We ran MS2 on Rb2LiGaF6 in Fm-3m (remark: doubtful: it includes the strain energy of another functional's geometry) and found that its formation energy is -2.76 eV per atom.

When orthorhombic ordered In0.5Al0.5P0.5As0.5 in Pmm2 is calculated with DFT (r2SCAN), the volume is 24.2 Å³ per atom.

When rhombohedral ScCa2BiO6 in R3 is calculated with mBEEF, the formation energy is -2.68 eV per atom.

When monoclinic MgHgZnTe3 in Cm is calculated with DFT (r2SCAN), the mean electron effective mass is 0.11 electron masses.

When InGaSe2 in P3m1 (+4.5% shear strain between [11-20] and [0001]) is calculated with RS-DDH, the computed smallest direct gap is 1.391 eV.

We ran hybrid DFT (HSE06) on cubic Y3AlO in Pm-3m and found that its formation energy is -1.43 eV per atom.

In the lab, SiC (R3m) shows a volume of 10.36 Å³/atom (diffraction). When SiC in Imm2 is calculated with PET-MAD-S 1.6 (machine-learned potential), the volume is 10.7 Å³ per atom.

We ran PET-OMAD-S (machine-learned potential) on tetragonal PdAu2In in I-4m2 and found that its volume is 17.0 Å³ per atom.

We ran DFT (LDA) on tetragonal ordered AuAl0.5Ga0.5S2 in I-4 (remark: doubtful: it includes the strain energy of another functional's geometry) and found that its formation energy is -0.55 eV per atom.

When tetragonal MgYScPt2 in I-4m2 (biaxially strained by +0.5% in the (001) plane) is calculated with DFT-PBEsol, the density of states within about 0.2 eV of the Fermi level is 0.704 states/eV per atom, the energy relative to the unstrained cell is 0.441 meV/atom and the mean in-plane stress, positive in tension is 0.636 GPa.

When triclinic ordered In0.5Ga0.5AsO4 in P-1 is calculated with DFT (r2SCAN) (remark: without LO-TO splitting), the highest zone-center phonon frequency is 799 cm⁻¹.

When W3Te in Pm-3n is calculated with DFT-PBEsol, the formation energy is 0.75 eV per atom.

When cubic Li2AuI in Fm-3m is calculated with rSCAN, the mean electron effective mass is 0.17 electron masses.

When orthorhombic WRu3O8 in Immm is calculated with HSE12s+SOC (remark: doubtful), the computed smallest direct gap is 0.640 eV.

We ran DFT-PBEsol on rhombohedral dimolybdenum trioxide (Mo2O3) in R-3c and found that its formation energy is -1.82 eV per atom.

We ran PET-OMAD-S (machine-learned potential) on SrCaTi2N4 in P4mm and found that its bulk modulus is 133 GPa.